Calculated properties

According to HSE06, BaTiOF4 (space group Pbcn) has an E_form of -3.72 eV atom⁻¹.
According to strained cells' levels (r2SCAN, without spin-orbit coupling), RbK2Ag3As2 (space group R-3m) (temperature: 600, bands: hse06, carriers: holes, doping: 19) has a hole deformation potential Ξ_h of 1.5 eV.
According to G₀W₀@r2SCAN, KMgSb (space group P4/nmm) has a computed direct–fundamental quasiparticle gap difference (G₀W₀, electron–hole interaction neglected) of 0.00 eV.
According to r2SCAN, AuInAl (space group P4/nmm) has a magnetic moment of 0.00 μB/atom.
According to r2SCAN, Na3BiO(OH)4·2H2O (space group P-1) has a clamped-ion dielectric permittivity ε(∞) of 2.76.
According to r2SCAN+rVV10, the (110) facet of L12 Zr3In has a WF of 3.99 eV.
At the r2SCAN+U level, MnSb4O12 (space group P1) shows a crystal density of 6.07 g cm⁻³ and a formation energy with respect to competing phases of 50 meV atom⁻¹.
In the lab, ThSe2 (Pnma) shows a volume of 25.41 Å³/atom (diffraction). According to r2SCAN+rVV10, ThSe2 (space group Pnma) has a V/N of 25.4 Å³/atom.
At the r2SCAN level, Ag2SiS3 (space group Cc) shows a computed VBM–CBM gap of 1.82 eV.
In experiments on HfO2 (amorphous), the band gap is 5.7 eV (electron energy loss spectroscopy). According to HSE06, HfO2 (space group Pca21) has a computed VBM–CBM gap of 6.08 eV.
According to r2SCAN, the (101) facet of Ba2Zn3In5 (space group Ibam) has a WF of 3.53 eV.
According to at 1064 nm, PBEsol carried to HSE06's gap by Miller's rule, Rb3Ta(O2)4 (space group I-42m) (wavelength: 1064) has a highest phase-matchable effective SHG coefficient at 1064 nm of 0.00 pm/V, a phase-matched second-harmonic figure of merit d_eff²/n³ at a fundamental wavelength of 1064 nm of 0.00 pm²/V², a powder d_eff (λ = 1064 nm) of 0.24 pm/V and a d_max at 1064 nm for E(2ω) ∥ E(ω) of 0.33 pm/V.
At the r2SCAN level, CuAl3As2Se2 (space group P-4m2) shows a κ_L along the highest-κ direction at 300 K (r2SCAN, BTE) of 12.56 W/m·K.
In the lab, NaNO2 (Imm2) shows a density of 2.1 g/cm³ (300 K). At the r2SCAN+U level, NaNO2 (space group Imm2) (non-spin-polarized) shows a crystal density of 2.21 g cm⁻³.
At the r2SCAN+U level, tetragonal Pr2NiO4 (space group I4/mmm) shows an E_form of -2.93 eV atom⁻¹.
According to r2SCAN, Ta4Nb2C5 (space group C2/m) has a V/N of 12.0 Å³/atom.
At the r2SCAN level, Ru2CuAl3 (space group P-3m1) shows a crystal density of 7.35 g cm⁻³, a formation energy with respect to competing phases of 53 meV atom⁻¹, an atomisation energy per atom of 5.16 eV atom⁻¹ and an electronic DOS g(E_F) of 0.43 per eV per atom.
At the G₀W₀@r2SCAN (with r2SCAN's spin-orbit coupling added) level, chalcopyrite LiGaTe2 (space group I-42d) shows a computed direct bandgap E_g,dir (G0W0 with SOC) of 2.81 eV and a computed minimum direct gap minus fundamental gap from G0W0 with spin-orbit coupling of 0.09 eV.
According to DD-r2SCANH with spin-orbit coupling, Bi2O2BrCl (space group P4mm) has an energy by which the lowest direct gap exceeds the band gap with the DD-r2SCANH functional of 0.35 eV.
At the r2SCAN+rVV10 level, Ag2HgSe2 (space group C2/m) shows a crystal density of 7.77 g cm⁻³, a formation energy with respect to competing phases of 28 meV atom⁻¹ and an atomisation energy per atom of 2.65 eV atom⁻¹.
According to BSE on r2SCAN, SeF6 (space group R-3) has a F K-edge linear dichroism of 0.09 Mb and an E_CBM − E_peak for the first F K-edge XANES peak (BSE) of 5.3 eV.
At the r2SCAN level, Mn5CrO8 (space group C2/m) (remark: without scattering by spins) shows a r2SCAN phonon thermal conductivity in the a direction at 300 K from Boltzmann transport theory of 12.12 W/m·K, a b-axis κ_l at T = 300 K obtained by solving the BTE with the r²SCAN functional of 12.28 W/m·K, a c-axis lattice thermal conductivity at 300 K from the Boltzmann transport equation with r2SCAN of 12.83 W/m·K, a lattice contribution to the thermal conductivity at 300 K (directional average, single isotope per element, r2SCAN + BTE) of 11.99 W/m·K and a κ_L along the highest-κ direction at 300 K (r2SCAN, BTE) of 13.11 W/m·K.
According to r2SCAN, for the best-conducting or the mean polarisation, C15b ZrCu5 (remark: above a zero of ε1 at 0.43 eV that is too damped to count) has a lowest plasmon energy (best-conducting or mean polarization) of 9.99 eV.
At the Ziman's formula (on r2SCAN's electron-phonon coupling, with PBEsol's spin-orbit correction) level, HfTi3N2 (space group Amm2) shows a phonon-limited (1/ρ)(dρ/dT) at T = 300 K of 0.439 % per K.